orthorhombic LaInO3 in Pnma by HSE -> theoretical E_g (direct) 4.34 eV, crystal density 7.16 g/cc, ΔE vs. competing phases -15 meV atom⁻¹
BaSr2Tc3O9 in I4/mmm by HSE -> theoretical E_g (direct) 2.88 eV, crystal density 6.62 g/cc, ΔE vs. competing phases 9 meV atom⁻¹
InO₅TiY in No. 55 by r²SCAN -> theoretical E_g (direct) 3.63 eV
FeGa2S5 in Pmn21 by HSE06+D3 -> theoretical E_g (direct) 2.14 eV, crystal density 3.69 g/cc
AgCu2AsS4 in I-42m by HSE -> theoretical E_g (direct) 1.46 eV, bandgap calculated with spin–orbit coupling (SOC) 1.45 eV, crystal density 4.60 g/cc, ΔE vs. competing phases 0 meV atom⁻¹
CuKS in No. 62 by HSE -> theoretical E_g (direct) 2.98 eV
BaCa2MnPHF4 in R3m by HSE -> theoretical E_g (direct) 2.71 eV
BaO₃Tc in No. 194 by HSE -> theoretical E_g (direct) 3.12 eV, crystal density 6.80 g/cc
Ba₃Cu₂O₅ in No. 2 by r²SCAN -> theoretical E_g (direct) 1.43 eV
germanium nitride (Ge₃N₄) in No. 62 by HSE -> theoretical E_g (direct) 3.05 eV
CoMnO₄ in No. 109 by HSE -> theoretical E_g (direct) 1.04 eV
Be2SiO4 in Pnma, no spin by r²SCAN -> theoretical E_g (direct) 6.96 eV [experiment: Be2SiO4 (R-3): band gap = 8.5 eV (single crystal, 300 K, estimate from VUV reflection and luminescence excitation spectra)]
O₆TcTi₂ in No. 12 by HSE -> theoretical E_g (direct) 2.54 eV
AlAsO₄Sn in No. 84 by r²SCAN+rVV10 -> theoretical E_g (direct) 1.45 eV
beryllium silicon nitride (BeSiN₂) in No. 166 by HSE -> theoretical E_g (direct) 6.46 eV
scandium(III) telluride (Sc₂Te₃) in No. 70 by HSE -> theoretical E_g (direct) 0.60 eV